First-principles data

ε-TeI4 by rVV10 -> calculated direct gap Eg^dir 1.20 eV
NaSc(SeO3)2 (Pnma, no. 62) by r²SCAN+rVV10 -> calculated direct gap Eg^dir 4.33 eV; vs measured: optical gap 5.5 eV (298 K, UV-vis diffuse reflectance)
Pb2Nb2O3(SeO3)4 (C2/c, no. 15), geometry optimized with r2SCAN by r²SCANh -> calculated direct gap Eg^dir 3.77 eV
Na2In2GeS6 (Cc), on the r2SCAN+rVV10 structure by DD-RSH-CAM with spin-orbit coupling -> calculated direct gap Eg^dir 4.27 eV; vs measured: band gap 3.17 eV (powder, 298 K, UV-vis diffuse reflectance)
KGaSnSe4 (I222) by revPBE+D3 -> calculated direct gap Eg^dir 1.55 eV; vs measured: KGaSnSe4 (γ, cubic, Pa-3): band gap 2.1 eV
LiBaB9O15 (R-3c, no. 167), geometry optimized with r2SCAN by G0W0 from r²SCAN -> calculated direct gap Eg^dir 9.02 eV
Ag2CrO4 (Pnma) by HSEsol -> calculated direct gap Eg^dir 2.75 eV
CuNb3O8 (P2_1/c, no. 14), geometry optimized with r2SCAN by CAM-B3LYP -> calculated direct gap Eg^dir 4.72 eV; vs measured: smallest direct gap 1.45 eV (powder, optical absorption edge)
Pb3Bi(PO4)3 (Cc, no. 9) by r²SCANh -> calculated direct gap Eg^dir 5.10 eV
corundum-type Rh2O3 by r²SCAN0 -> calculated direct gap Eg^dir 3.85 eV; vs measured: Rh2O3 (III, Pbca): band gap 1.2 eV
h-TbInO3 by GGA-PBE (remark: 4f levels left out) -> calculated direct gap Eg^dir 2.17 eV
cotunnite (PbCl2) (Pnma), on the r2SCAN+rVV10 structure by evGW0 -> calculated direct gap Eg^dir 5.94 eV; vs measured: band gap 4.86 eV (probably a direct gap, at an unstated temperature, from optical spectra, on microcrystals embedded in NaCl)
SrCd2Sb2 (P-3m1, no. 164), at the r2SCAN+rVV10 geometry by mTASK -> calculated direct gap Eg^dir 0.78 eV
α-Bi2O3, geometry optimized with r2SCAN by HISS -> calculated direct gap Eg^dir 4.08 eV; vs measured: Bi2O3 (β, tetragonal, P-421c): band gap 2.58 eV
scheelite HfGeO4 by r²SCAN0 -> calculated direct gap Eg^dir 7.75 eV
alpha-BeH2 (Ibam) by AM05 -> calculated direct gap Eg^dir 4.97 eV